{"formula": "(100) MoWSi₄ surface", "sg": "Cmmm", "case": "9.0 Å thin film", "xc": "LDA", "remark": "doubtful: it includes the strain energy of another functional's geometry", "surface energy σ [J/m^2]": 2.67}
{"formula": "(100) PdAu surface", "sg": "P4/nmm", "case": "5.7 Å thin film", "xc": "LDA", "DOS within ~0.2 eV of E_F [states/eV per atom]": 1.190}
{"formula": "(010) Hf₂ZrCN₂ surface", "sg": "Imm2", "case": "4.5 Å thin film", "xc": "PBE", "DOS within ~0.2 eV of E_F [states/eV per atom]": 0.383}
{"formula": "Na4IrO4", "sg": "I4/m", "case": "(001) surface, 9.4 Å film", "xc": "PBEsol", "surface energy σ [J/m^2]": 0.50}
{"formula": "Ga₂CS", "sg": "P3m1", "case": "neutral gallium vacancy (V(Ga)) (4-fold site), +2% biaxial strain in the (0001) plane of the ordered structure, 36-atom supercell, referenced to the pure elements", "xc": "rSCAN", "remark": "doubtful: it includes the strain energy of another functional's geometry", "formation energy [eV]": 3.23}
{"formula": "(11-20) Mg₃ZnO₄ surface", "sg": "R-3m", "case": "4.5 Å thin film", "xc": "HSE06", "E_vac − E_VBM [eV]": 5.25}
{"formula": "(100) PtPd surface", "sg": "C2/m", "case": "9.1 Å thin film", "xc": "PBE", "avg. NN distance r_NN [Å]": 2.764, "extent of the slab's atomic coordinates along the surface normal [Å]": 6.914, "shortest interatomic contact [Å]": 2.753}
{"formula": "(10-10) hcp Al surface", "case": "9.8 Å thin film", "expt.": "Al (fcc, Fm-3m): mean surface energy = 1.169 J/m² (polycrystal, ultrasonic measurement)", "xc": "WC", "remark": "doubtful: it includes the strain energy of another functional's geometry", "surface energy σ [J/m^2]": 0.93}
{"formula": "HfTiNO", "sg": "R3m", "xc": "PBEsol", "E_form [eV atom⁻¹]": -2.22}
{"formula": "In2AlGaO6", "sg": "R3", "xc": "PBEsol+D3(BJ)", "mean atomic volume [A^3/atom]": 10.7}
{"formula": "WMoSe₄", "sg": "P-3m1", "case": "antimony dopant on a selenium site (Sb(Se)) (site 2 of 4), 1 in every 24 substituted", "xc": "PBE+D3(BJ)", "lattice parameter a [Å]": 3.287, "cell parameter along the c axis [Å]": 25.53, "average distance from the impurity site to the 3 nearest atoms [Å]": 2.744, "ΔV/V (per-atom volumes) [%]": 0.532}
{"formula": "SiSeS", "sg": "I2₁2₁2₁", "xc": "PBEsol", "Se–neighbour distance averaged over the 2 closest atoms [Å]": 2.285}
{"formula": "(110) GeSe₂ surface", "sg": "I-42d", "case": "8.5 Å thin film", "expt.": "bulk GeSe2 (P21/c): band gap = 2.5 eV (crystalline)", "xc": "HSE06", "theoretical min. direct gap [eV]": 2.439}
{"formula": "TiNbSi4", "sg": "F222", "case": "neutral Ti vacancy, 36-atom cell", "xc": "PBE", "DOS within ~0.4 eV of E_F [states/eV per atom]": 0.311}
{"formula": "HfTiSn₂S₅Se₃", "sg": "Pm", "xc": "r²SCAN+rVV10", "remark": "doubtful: it includes the strain energy of another functional's geometry", "mixing energy relative to Ti₂Sn₂S₅Se₃ and Hf₂Sn₂S₅Se₃ in the Pm structure [meV atom⁻¹]": -2.937}
{"formula": "(110) NaLaS₂ surface", "sg": "I4₁/amd", "case": "8.1 Å thin film", "xc": "HSE06@PBE", "E_vac − E_VBM [eV]": 5.33}
{"formula": "(11-20) Ti₂CSn MAX phase surface", "case": "7.9 Å thin film", "xc": "r²SCAN", "electron work function [eV]": 3.73}
{"formula": "SnSi3O8", "sg": "C2", "case": "Ge substituting for Si (site 2 of 2), 1 in 6", "xc": "PBEsol", "lattice parameter a [Å]": 7.173, "length of lattice vector b [Å]": 7.136, "cell parameter along the c axis [Å]": 7.229, "average distance from the impurity site to the 4 nearest atoms [Å]": 1.737, "ΔV/V (per-atom volumes) [%]": -1.300}
{"formula": "CoNiSi₄", "case": "(11-20) slab, ~9 Å thick ({110} of the parent cubic lattice), outermost Co replaced by Ru", "xc": "PBE", "electron work function [eV]": 4.75}
{"formula": "(101) MoCo surface", "sg": "P4/mmm", "case": "12.8 Å thin film", "xc": "PBEsol", "DOS within ~0.2 eV of E_F [states/eV per atom]": 0.975}
{"formula": "(100) SrBiO₂Cl surface", "sg": "Cmcm", "case": "5.7 Å thin film", "xc": "PBE+D3(BJ)", "remark": "doubtful: it includes the strain energy of another functional's geometry", "surface energy σ [J/m^2]": 0.98}
{"formula": "Nb₂CSn MAX phase", "sg": "P6₃/mmc", "case": "lead dopant on a tin site (Pb(Sn)), 1 in every 8 substituted", "xc": "PBEsol", "substitution energy E_sub [eV]": 0.71}
{"formula": "(110) AlTaO₄ surface", "sg": "I4₁md", "case": "9.2 Å thin film", "xc": "PBE", "conduction band minimum below the vacuum level [eV]": 4.92}
{"formula": "K3TlCl4", "sg": "Pm-3m", "xc": "PBE", "ε(0)": 10.0}
{"formula": "rhombohedral CrBr₃", "case": "freestanding sheet, 2 ML", "expt.": "bulk CrBr3 (R-3): optical gap = 1.68 eV (4.2 K, optical absorption)", "xc": "HSE06", "theoretical band gap [eV]": 2.96}
{"formula": "Li₄H₄SeSO₁₀", "sg": "P1", "xc": "r²SCAN+D4", "mean atomic volume [A^3/atom]": 10.4}
{"formula": "CaRh₂O₄", "sg": "Fd-3m", "xc": "SevenNet-0 (machine-learned potential)", "E_form [eV atom⁻¹]": -1.38}
{"formula": "Al7P2As5", "sg": "R3m", "xc": "HSE06@PBE", "theoretical largest gap near E_F [eV]": 2.032, "theoretical energy of the lowest unoccupied state relative to the highest occupied state [eV]": 2.032}
{"formula": "SnSi₃", "sg": "P1", "xc": "r²SCAN", "DOS within ~0.4 eV of E_F [states/eV per atom]": 0.117}
{"formula": "Al3InGaAs5", "sg": "Pm", "xc": "PBEsol", "harmonic mean of the directional hole effective masses [m_e]": 0.166, "mixing energy relative to In₄GaAs₅ and Al₄GaAs₅ in the R3m structure [meV atom⁻¹]": 5.660}
{"formula": "Na2SeO4", "sg": "Fddd", "case": "neutral Se vacancy, 28-atom cell", "xc": "PBE", "remark": "doubtful", "maximum spin magnetic moment on a single atom [μB]": 0.909}
{"formula": "ThAgPO", "sg": "P4/nmm", "case": "neutral thorium vacancy (V(Th)), 32-atom host supercell", "xc": "PBEsol", "DOS within ~0.4 eV of E_F [states/eV per atom]": 0.364}